DFT results

| Crystal | Symmetry | Case | Theory | Remark | Result | expt. |
|---|---|---|---|---|---|---|
| WC-type zirconium monotelluride | - | under uniaxial strain of +1.5% in the [112̄0] direction, other dimensions fixed | DFT (r2SCAN) | - | electronic density of states near the Fermi level (within about 0.2 eV) 0.147 states/eV per atom; strain energy per atom 2.197 meV atom⁻¹; applied uniaxial stress (σ > 0 for tension) 1.939 GPa | - |
| Mo3S5Se | R3 | - | rVV10 | - | theoretical VBM–CBM gap 0.45 eV | - |
| ZrHf₂SSe₅ | P3m1 | - | OFR2 | - | theoretical min. direct gap 1.231 eV | - |
| gallium arsenate | Cmmm | - | hybrid DFT (HSE06) | - | theoretical min. direct gap 2.736 eV; reciprocal of the direction-averaged inverse hole effective mass 1.335 m₀ | - |
| SrAg2PbCl6 | R-3 | -0.75% uniaxial strain along [1-100] | MN12-SX | - | theoretical min. direct gap 4.772 eV | - |
| ecandrewsite (zinc metatitanate) | - | ε_biax = +2.4% in the (0001) plane | SG4 | without LO-TO splitting | highest phonon wavenumber at q = 0 (without LO–TO splitting) 657 1/cm | - |
| AlB2N3 | I-4m2 | +0.5% biaxial strain in the (001) plane | SOGGA | - | average volume per atom 7.3 Å³/atom | - |
| δ′-dititanium nitride | - | - | HSE12s | - | average volume per atom 12.3 Å³/atom | volume 12.58 Å³/atom (diffraction) |
| CdIn2SnO6 | R3 | - | DFT (LDA) | - | reciprocal of the direction-averaged inverse hole effective mass 1.884 m₀ | - |
| Ga₂CoNb | P4/mmm | -3% uniaxial deformation along [100] | DFT (r2SCAN) | - | lowest zone-centre optic mode frequency (negative when imaginary) 117.1 1/cm | - |
| NbBiBa₂O₆ | C2/m | - | DFT (r2SCAN) | - | average volume per atom 15.8 Å³/atom | - |
| Pb3Si2Ge | Cm | - | MACE-MPA-0 (machine-learned potential) | - | maximum zone-centre vibrational frequency of the computational cell 286.9 1/cm | - |